HSE06+D3(BJ) gives C10H24P2O4 [C2/m] (at 2 GPa) a theoretical band gap Eg of 4.83 eV. PET-OMat-S (machine-learned potential) predicts that Hf5AlRh4 [P4/mmm] has a Voigt–Reuss–Hill shear modulus of 37.40 GPa, a Hill-averaged Young's modulus of 103.9 GPa, an elastic stiffness c11 of 195.2 GPa, an elastic stiffness c12 of 175.8 GPa, an elastic stiffness c13 of 104.9 GPa and an elastic stiffness c33 of 240.0 GPa. HSE06 hybrid DFT predicts that HfTi3O8 [Immm] (-0.8% uniaxial strain along [100]) has a mean atomic volume of 10.8 Å^3/atom. PET-OMat-S (machine-learned potential) gives ScNbMnFe [P4_2/mmc] (+4.5% biaxial strain in the (001) plane, other dimensions held) an E_strain of 54.66 meV per atom and an average in-plane stress (σxx + σyy)/2 (tensile > 0) of 10.81 GPa. r²SCAN+D3(BJ) gives TiNbTe [P4/nmm] a ΔHf of -0.52 eV per atom. As measured, unstrained CoPd (alloy, Fm-3m) has a saturation moment per atom of 1.165 μB (magnetic induction). vdW-DF gives CoPd [Pmma] (+1.5% biaxial strain in the (001) plane) a net magnetic moment μ of 1.10 Bohr magnetons per atom. LAK predicts that V6AlGa [Amm2] (remark: doubtful: it includes the strain energy of another functional's geometry) has a ΔHf of -0.22 eV per atom. HSE06+D3 predicts that LaAlCl6 [C2] has a mean atomic volume of 29.2 Å^3/atom. rVV10 predicts that HfWS2Se2 [Cm] has a minimum optical phonon frequency ω_min at the Γ point (imaginary modes negative) of 62.10 cm-1. r2SCAN meta-GGA gives WRhPd6 [P4/mmm] a N(E) within ~0.4 eV of EF of 1.011 states/eV per atom, a Voigt–Reuss–Hill shear modulus of 90.35 GPa, a Hill-averaged Young's modulus of 238.7 GPa, an elastic stiffness c11 of 352.0 GPa, an elastic stiffness c12 of 121.0 GPa and an elastic stiffness c13 of 185.7 GPa. B3LYP predicts that C6H23N3NiO7Se [P-1] (on the lattice of C6H23N3NiO7S) has a highest spin magnetic moment among all atomic sites of 1.669 μB. When unstrained PtTe2 (P-3m1) is measured, the volume is 24.43 Å³/atom (diffraction). r2SCAN meta-GGA gives 1T-platinum ditelluride (-1% biaxial strain in the (0001) plane) (remark: doubtful) a mean atomic volume of 26.1 Å^3/atom. HSE06 hybrid DFT gives VMoF6 [R-3] a unit cell dimension a of 5.304 Å, a lattice parameter c of 13.83 Å, a D_calc of 3.857 g/cc and an average nearest-neighbor distance of 1.958 Å. In experiments on FeBr3 (R-3), the ordered moment is 4.9 μB (single crystal, for Fe, 4.8 K, single-crystal neutron diffraction). LDA+U gives FeBr3 [R-3] a highest spin magnetic moment among all atomic sites of 3.883 μB. DFT (PBEsol) gives Mn6CO2 [P-31m] (at 10 GPa) a unit cell dimension a of 4.730 Å, a lattice parameter c of 4.363 Å, a D_calc of 7.338 g/cc, an average nearest-neighbor distance of 1.898 Å and an average O-site bond length (6 nearest neighbors) of 1.955 Å. HISS gives AuAg4Zn4 [I4/mmm] a theoretical band gap Eg of 0.00 eV.